DFT results

[r2SCAN] Hf2N2S [P-3m1]: cell volume per atom = 14.2 Å³/atom
[r²SCAN+U+rVV10] K3Cr2Br9 [P6_3/m]: cell volume per atom = 29.6 Å³/atom
[r2SCAN] Ba5Cu [Cm]: cell volume per atom = 56.4 Å³/atom
[r2SCAN] LaAg2Zn5 [Immm]: cell volume per atom = 18.8 Å³/atom
[r²SCAN+rVV10] Cs2Li2HfPo4 [C222]: cell volume per atom = 39.2 Å³/atom
[r2SCAN] LaMoAsO [P4/nmm]: cell volume per atom = 18.8 Å³/atom
[r2SCAN] YbOSe [P4/nmm]: cell volume per atom = 19.2 Å³/atom
[r²SCAN+rVV10] MgCl2·4H2O [Pbcn]: cell volume per atom = 10.5 Å³/atom [experiment: volume = 11.25 Å³/atom (200 K, diffraction)]
[r²SCAN+rVV10] BaAcAlTe4 [P2_1/m]: cell volume per atom = 36.5 Å³/atom
[r2SCAN] NiSnSe [Pca2_1]: cell volume per atom = 18.6 Å³/atom
[r2SCAN] Ca2AgAu4Al3 [P-4m2]: cell volume per atom = 20.6 Å³/atom
[r²SCAN+rVV10] Cs2ThI4Br2 [C2/m]: cell volume per atom = 43.9 Å³/atom